DFT results

Experiment gives undoped TeO2 (P41212) an optical gap of 3.5 eV. PBEsol predicts that Bi substituting for Te in gamma-TeO2 (space group P212121) (1 in 8) has a computed widest band gap in the vicinity of the Fermi level of 2.826 eV and a computed gap between the highest occupied and lowest unoccupied levels of 0.000 eV.

TASK predicts that Sb4STe5 (space group Pm) has a computed widest band gap in the vicinity of the Fermi level of 0.611 eV and a computed gap between the highest occupied and lowest unoccupied levels of 0.611 eV.

Experiment gives Ga2O3 (R-3c) a band gap of 5.1 eV (α, corundum). B1WC gives corundum-type gallium(III) oxide a computed widest band gap in the vicinity of the Fermi level of 4.349 eV and a computed gap between the highest occupied and lowest unoccupied levels of 4.349 eV.

GW (G₀W₀@r2SCAN) gives monoclinic Ni2VPO7 (space group Cm) a computed widest band gap in the vicinity of the Fermi level of 3.925 eV and a computed gap between the highest occupied and lowest unoccupied levels of 3.925 eV.

PBEsol gives phosphorus replacing gallium (PGa) in hexagonal YGaO3 (space group P6_3cm) (site fraction 1/6) (remark: doubtful: it relaxed to a cell whose proportions differ from the given one's by over 8%) a computed widest band gap in the vicinity of the Fermi level of 1.557 eV and a computed gap between the highest occupied and lowest unoccupied levels of 1.247 eV.

HISS predicts that antimony replacing arsenic (SbAs) (site 3 of 3) in tetragonal Ga7P2As5 (space group I-4m2) (site fraction 1/10) has a computed widest band gap in the vicinity of the Fermi level of 1.890 eV and a computed gap between the highest occupied and lowest unoccupied levels of 1.890 eV.

HSE06@PBE gives a neutral oxygen interstitial (O_i) in monoclinic ordered Ge0.75Si0.25O2 (space group C2) (24-atom supercell) a computed widest band gap in the vicinity of the Fermi level of 5.001 eV and a computed gap between the highest occupied and lowest unoccupied levels of 5.001 eV.

r2SCAN+D3(BJ) gives triclinic Ga8Te3SeS4 (space group P1) a computed widest band gap in the vicinity of the Fermi level of 0.916 eV and a computed gap between the highest occupied and lowest unoccupied levels of 0.916 eV.

HSE06 predicts that tellurium replacing arsenic (TeAs) in monoclinic Zn2Si2P3As (space group C2) (site fraction 1/4) has a computed widest band gap in the vicinity of the Fermi level of 1.511 eV and a computed gap between the highest occupied and lowest unoccupied levels of 0.000 eV.

When undoped V2O5 (orthorhombic alpha-V2O5, Pmmn) is measured, the optical gap is 2.47 eV (powder, UV-Vis absorption). DD-r2SCANH predicts that Ir substituting for V in alpha-V2O5 (space group Pmmn) (1 in 8) has a computed widest band gap in the vicinity of the Fermi level of 2.613 eV, a computed gap between the highest occupied and lowest unoccupied levels of 2.613 eV, a net spin magnetisation per cell of 2 μ_B and a maximum local spin moment of 0.854 μ_B.

HSE06 gives gold replacing aluminum (AuAl) in rhombohedral BiAlO3 (site fraction 1/8) (remark: doubtful) a computed widest band gap in the vicinity of the Fermi level of 2.317 eV.

HSE06 predicts that arsenic replacing selenium (AsSe) (3-fold site) in monoclinic BaSiSe3 (space group C2/m) (4.17% As-doped) (remark: doubtful) has a computed widest band gap in the vicinity of the Fermi level of 1.487 eV.